- GeB4O8 (C2/c, #15), compare: mixture: RPBE V_RPBE 13.69 Å³ per atom, RPBE formation energy -2.073 eV atom⁻¹
- NbMoIr2 (Pmm2): DFT (r2SCAN) ΔEf -0.42 eV atom⁻¹
- Hf3Ni2IrH3 (C2/c, #15): DFT (r2SCAN) average volume per atom 11.7 Å³ per atom
- Cs2KNbSn5 (Cmcm, #63): DFT (r2SCAN) max. atomic moment 0.03 μ_B, saturation magnetisation μ_0M_s 0.01 T, magnitude of the spin polarisation of the Fermi-level density of states 2 %
- LiMn2(PO4)2 (C2): r2SCAN+U D_calc 3.03 g/cm³, energy above the lowest-energy combination of other phases 91 meV atom⁻¹
- MnCoRuSi (F-43m, #216): DFT (r2SCAN) max. atomic moment 3.10 μ_B, saturation magnetisation μ_0M_s 0.99 T, magnitude of the spin polarisation of the Fermi-level density of states 84 %, min(E_non-FM) − EFM 14 meV per magnetic atom; vs experiment: MnCoRuSi (alloy, Fm-3m): saturation moment per atom 0.98 μB (3 K, vibrating sample magnetometry)
- BiNbO4 (I41/a): r2SCAN+rVV10 D_calc 7.66 g/cm³, energy above the lowest-energy combination of other phases 19 meV atom⁻¹, cohesive energy per atom 5.79 eV atom⁻¹; vs experiment: BiNbO4 (phase not stated): density 7.297 g/cm³ (from XRD lattice parameters)
- AlF3 (aluminium trifluoride) (C2/c, #15): hybrid DFT (HSE06) theoretical energy gap 10.33 eV; vs experiment: AlF3 (R-3c): band gap 11.0 eV (approximate value)